r2SCAN meta-GGA run on Ac2MgHfO6 (space group P21/c) finished: atomic volume = 13.7 A^3/atom
r2SCAN meta-GGA run on rhombohedral Ag2Mg15Sr2 (space group R-3m, rhombohedral) finished: atomic volume = 24.7 A^3/atom
r2SCAN meta-GGA run on Sc3Zr2In (space group Pmc21) finished: atomic volume = 23.5 A^3/atom
r2SCAN meta-GGA run on orthorhombic Al9Cu2Ca3 (space group Immm, orthorhombic) finished: atomic volume = 19.1 A^3/atom
r2SCAN+U run on monoclinic MoAc2LiO6 (space group P21/c, monoclinic) finished: atomic volume = 13.1 A^3/atom
r2SCAN meta-GGA run on monoclinic GaIn3Ba3 (space group C2/m, monoclinic) finished: atomic volume = 36.4 A^3/atom
r2SCAN meta-GGA run on tetragonal Pt5Y4Ca (space group P4/mmm, tetragonal) finished: atomic volume = 21.1 A^3/atom
r2SCAN meta-GGA run on Mg14HfNb (space group Amm2) finished: atomic volume = 21.9 A^3/atom
r2SCAN meta-GGA run on monoclinic Pt4Pd3Ta2 (space group C2/m, monoclinic) finished: atomic volume = 15.4 A^3/atom
r2SCAN meta-GGA run on monoclinic FeMn3Zr2 (space group C2, monoclinic) finished: atomic volume = 15.9 A^3/atom
r2SCAN meta-GGA run on RhIr4Ga5 (space group P4/mmm) finished: atomic volume = 13.8 A^3/atom
r2SCAN+rVV10 run on Hg5Se4S (space group R3m) finished: atomic volume = 28.3 A^3/atom
r2SCAN meta-GGA run on hexagonal Zn3Pt2Sc3 (space group P-62m, hexagonal) finished: atomic volume = 18.1 A^3/atom
r2SCAN+rVV10 run on trigonal CrTeI (space group P3m1, trigonal) finished: atomic volume = 29.5 A^3/atom
r2SCAN meta-GGA run on Co3CrSe4 (space group P-43m) finished: atomic volume = 20.9 A^3/atom
r2SCAN meta-GGA run on tetragonal SnGaPdIrSr (space group P4/nmm, tetragonal) finished: atomic volume = 21.1 A^3/atom
r2SCAN meta-GGA run on triclinic CoNi2Se4 (space group P-1, triclinic) finished: atomic volume = 16.9 A^3/atom
r2SCAN+U run on Ag2NiRhO4 (space group P2/m) finished: atomic volume = 12.3 A^3/atom
r2SCAN meta-GGA run on tetragonal Ga8PdSc2 (space group P4/mmm, tetragonal) finished: atomic volume = 17.1 A^3/atom
r2SCAN meta-GGA run on trigonal ZnRhKH6 (space group P312, trigonal) finished: atomic volume = 11.8 A^3/atom
r2SCAN meta-GGA run on ZnTeO4 (space group Pnc2) finished: atomic volume = 11.0 A^3/atom
r2SCAN meta-GGA run on rhombohedral SnHf2P (space group R3m, rhombohedral) finished: atomic volume = 20.4 A^3/atom
r2SCAN meta-GGA run on orthorhombic ZnTa2Ti2 (space group Fmmm, orthorhombic) finished: atomic volume = 17.0 A^3/atom
r2SCAN meta-GGA run on orthorhombic SnNaKF6 (space group Pna21, orthorhombic) finished: atomic volume = 15.9 A^3/atom [expt.: volume = 15.98 Å³/atom (diffraction)]
r2SCAN meta-GGA run on orthorhombic Ga2IrLa5 (space group Pbam, orthorhombic) finished: atomic volume = 29.8 A^3/atom
r2SCAN meta-GGA run on orthorhombic ZnNi2Fe (space group Cmmm, orthorhombic) finished: atomic volume = 11.5 A^3/atom
r2SCAN meta-GGA run on monoclinic Cu4Tl3NaTe2O12 (space group C2/m, monoclinic) finished: atomic volume = 14.0 A^3/atom
r2SCAN meta-GGA run on tetragonal Al9Hf2Sc (space group P4/mmm, tetragonal) finished: atomic volume = 16.8 A^3/atom
r2SCAN+rVV10 run on triclinic C11H9CuN2O6P (space group P-1, triclinic) finished: atomic volume = 9.7 A^3/atom
r2SCAN+rVV10 run on C13H12N4O (space group P21) finished: atomic volume = 9.3 A^3/atom
r2SCAN meta-GGA run on LaNi4P12 (space group Im-3) finished: atomic volume = 14.6 A^3/atom
r2SCAN+rVV10 run on monoclinic PtY3Te (space group P21/m, monoclinic) finished: atomic volume = 27.4 A^3/atom